First-principles data

Calculations on Ta3GaSi (Cmmm) with r2SCAN yield a calculated band gap of 0.00 eV.

With HSE06, we obtain for copper platinum fluoride (CuPtF6) (P-1) a calculated smallest direct gap of 3.53 eV and a calculated band gap with SOC of 3.51 eV.

With the Boltzmann equation for a metal (r2SCAN, scaled by Ziman's formula, with PBEsol's spin-orbit correction), we obtain for Ta2Mo (P4/nmm) a Ziman resistivity ρe-ph at T = 77 K (r²SCAN plus SOC correction, if any) of 1.89 uOhm cm.

With Eliashberg theory (on r2SCAN's linear response, with PBEsol's spin-orbit correction), we obtain for intermetallic YPtAl (Pnma) a r2SCAN electronic specific heat coefficient γ, including any spin-orbit correction of 4.31 mJ/(mol K²), a r2SCAN superconducting critical temperature from the anisotropic Eliashberg equations with any spin–orbit coupling (SOC) correction applied of 0.1 K, a total EPC strength of 0.37, a r2SCAN superconducting transition temperature from isotropic Eliashberg theory including any spin-orbit correction of 0.1 K, a r2SCAN London penetration depth λL in the clean limit, including any SOC correction of 73 nm and a r2SCAN superconducting coherence length in the clean limit, including any spin-orbit correction of 4027 nm.

With optB86b-vdW, we obtain for yttrium monocarbide (YC) (C2/m) a volumetric mass density of 4.71 g/cm³, an E_hull (compound itself excluded from the hull) of 89 meV atom⁻¹ and a D(EF) of 0.66 per eV per atom.

With Boltzmann equation in r2SCAN, with Te's mass set to 79, we obtain for ordered CuAlTe1.5S0.5 (C2) (temperature: 300, mass of: Te, mass: 79.0) an orientation-averaged phonon thermal conductivity at 300 K from the Boltzmann transport equation using r²SCAN and a modified mass for one element of 5.95 W/mK, a r2SCAN Boltzmann-transport lattice thermal conductivity κl along the best-conducting direction at 300 K after mass substitution on one element of 6.64 W/mK, a r2SCAN BTE phonon thermal conductivity κph in the direction of poorest heat conduction at 300 K, with one element assigned a different mass of 5.29 W/mK, a ratio of maximum to minimum directional lattice thermal conductivity at 300 K from the Boltzmann transport equation with r2SCAN and an altered atomic mass for one element of 1.25, a κ_lat (avg., isotopically pure, 300 K, r2SCAN-BTE, mass of one element modified) of 5.99 W/mK and a mean phonon Γ/ω at 300 K (r2SCAN BTE, atomic mass of one species altered) of 1.95 %.

Calculations on TiV2C3 (C2/m) with phonons alone in r2SCAN, at 300 K yield an electron MFP at 300 K from r²SCAN of 2.9 nm.

Calculations on yttrium indium oxide (Y3InO6) (R-3) (gap: G0W0) with MPB, on r2SCAN with the gap of G0W0 from r2SCAN yield a short-wavelength limit of anomalous group-velocity dispersion in a waveguide of 574 nm.

In the lab, BiTeBr (P3m1) shows a bulk modulus of 22 GPa (ordered layered BiTeI-type, P3m1, powder, 300 K, high-pressure X-ray diffraction). Calculations on bismuth tellurobromide (BiTeBr) (P3m1) with r2SCAN+D4 yield a K0 of 20 GPa.

Calculations on lanthanum erbium oxide (LaErO3) (Pnma) with r2SCAN yield an enthalpy of formation of -3.82 eV per atom.

With r2SCAN, we obtain for Si2TeS2 (Cc) a r2SCAN high-frequency relative permittivity of 5.99.

When Sr2GaSbO6 (I4/m) is measured, the density is 6.22 g/cm³ (tetragonal). Calculations on Sr2GaSbO6 (I4/m) with r2SCAN yield a volumetric mass density of 6.30 g/cm³, an E_hull (compound itself excluded from the hull) of -13 meV atom⁻¹ and a crystal binding energy relative to isolated atoms of 5.07 eV per atom.

With r2SCAN, we obtain for strontium lead oxide (Sr2Pb3O8) (C2/m) a volumetric mass density of 7.20 g/cm³, an E_hull (compound itself excluded from the hull) of -2 meV atom⁻¹ and a crystal binding energy relative to isolated atoms of 4.39 eV per atom.

With AMSET without the carriers' screening of phonons (r2SCAN's bands fitted to HSE06's, with spin-orbit coupling), we obtain for CuCd2AlTe4 (I-42m) a μh (AMSET, 900 K) of 18 cm²/(V s), a maximum p-type power factor at 900 K from AMSET of 17.6 μW/(cm K²), a Seebeck coefficient calculated with AMSET at 900 K and a hole concentration of 10¹⁹ cm⁻³ of 441 uV/K, a peak p-type ZT at 900 K with an assumed lattice thermal conductivity of 0.94, a second-best-axis μp at 900 K computed with AMSET of 17 cm²/(V s) and a Fröhlich scattering rate for holes in the pristine material at 900 K of 135.1 per ps.

In experiments on Sr2YOsO6 (P21/c), the ordered moment is 1.91 μB (for Os, by neutron diffraction). Calculations on Sr2YOsO6 (P21/c) with r2SCAN yield a maximum magnetic moment on an individual atom of 1.37 μ_B, a magnetization of 0.00 T and an energy gain of the FM state over the most stable alternative spin configuration of -48 meV per magnetic atom.

With r2SCAN, we obtain for Ce3Th4O14 (C2/m) an atomic volume of 14.1 A^3/atom.

With r2SCAN, for the best-conducting or the mean polarisation, we obtain for Sc3SiTe2 (C2/m) a lowest plasmon energy for the electric field along the most conductive direction or averaged over directions of 0.86 eV.

Calculations on SrTa4O11 (P6322) with r2SCAN yield a net magnetic moment μ of 0.00 Bohr magnetons per atom.

With Boltzmann equation in r2SCAN+rVV10, we obtain for scandium indium sulfide (ScIn3S6) (I4_1/amd) (temperature: 300) a direction-averaged lattice contribution to the thermal conductivity at 300 K from Boltzmann transport theory at the r2SCAN level of 2.50 W/mK, a lowest directional κL at 300 K (r2SCAN, phonon BTE) of 2.49 W/mK, a ratio of largest to smallest principal lattice thermal conductivity at 300 K from the phonon Boltzmann equation at the r²SCAN level of 1.01, an average frequency-normalised phonon linewidth at 300 K (Boltzmann transport, r2SCAN) of 2.44 % and a r2SCAN BTE coherent share of κ_lat at 300 K of 12.16 %.

Calculations on barium metasilicate (BaSiO3) (C2/c) with HSE06 yield a calculated smallest direct gap of 6.30 eV.

With r2SCAN+U, we obtain for a (100) slab of bismuth chromite (BiCrO3) (Pnma) a surface formation energy of 1.17 J/m2.

With strained cells' levels (r2SCAN, without spin-orbit coupling), we obtain for ordered AgInTe0.5S1.5 (C2) a DP constant for holes of 2.5 eV.

With HSE06, we obtain for AgHgS (C2/m) a calculated smallest direct gap of 2.31 eV, a calculated band gap with SOC of 2.21 eV, a volumetric mass density of 7.25 g/cm³ and an E_hull (compound itself excluded from the hull) of -1 meV atom⁻¹.

With r2SCAN, we obtain for intermetallic Nb2Mn3Ir (P6_3/mmc) a volumetric mass density of 10.10 g/cm³, an E_hull (compound itself excluded from the hull) of 5 meV atom⁻¹, a crystal binding energy relative to isolated atoms of 5.24 eV per atom and a D(EF) of 0.64 per eV per atom.

Calculations on KNbWO6 (Ima2) with HSE06 yield a calculated band gap of 4.67 eV.

Calculations on Th2Cu2Sn (Cmmm) with r2SCAN yield a volumetric mass density of 10.28 g/cm³, an E_hull (compound itself excluded from the hull) of 5 meV atom⁻¹, a crystal binding energy relative to isolated atoms of 4.96 eV per atom and a D(EF) of 0.80 per eV per atom.

With AMSET (on r2SCAN's bands), we obtain for PbAl2S4 (Cccm) an electron mobility (μe) in the PD of 6.1 cm²/(V s) and a hole drift mobility in the photodiode of 5.1 cm²/(V s).

Calculations on lithium orthogermanate (Li4GeO4) (Cmcm) with r2SCAN yield a fraction of the positive contribution to thermal expansion canceled by modes with negative Grüneisen parameters at 300 K (r2SCAN) of 0.00 %, an orientationally averaged coefficient of linear thermal expansion αL at 300 K from fully quasiharmonic r²SCAN calculations of 15.3 ppm/°C and a product of the modulus of elasticity E and the squared mean coefficient of linear thermal expansion at 300 K from r²SCAN of 28.3 J/(m³ K²).

Calculations on Ge3Te4 (Fd-3m) with r2SCAN yield a net magnetic moment μ of 0.00 Bohr magnetons per atom.

With Boltzmann equation in r2SCAN, we obtain for Ga2GeTe (I-42d) a r2SCAN BTE coherent share of κ_lat at 300 K of 2.00 %, a ratio of largest to smallest principal lattice thermal conductivity at 300 K from the phonon Boltzmann equation at the r²SCAN level of 1.10, a lowest directional κL at 300 K (r2SCAN, phonon BTE) of 9.20 W/mK, an average frequency-normalised phonon linewidth at 300 K (Boltzmann transport, r2SCAN) of 0.90 % and a mean phonon thermal conductivity at 300 K calculated with the r2SCAN functional of 9.8 W/mK.

With r2SCAN+rVV10, we obtain for silver cadmium aluminum telluride (AgCd2AlTe4) (I-42m) an enthalpy of formation of -0.46 eV per atom.

Calculations on ordered Ba0.2Sr0.8O (C2/m) with PBE0 yield a high-frequency dielectric constant ε∞ of 3.43, a lowest Γ-point optical vibrational wavenumber of 79 cm^-1 and a maximum phonon frequency ω_max at Γ (with NAC) of 470 cm^-1.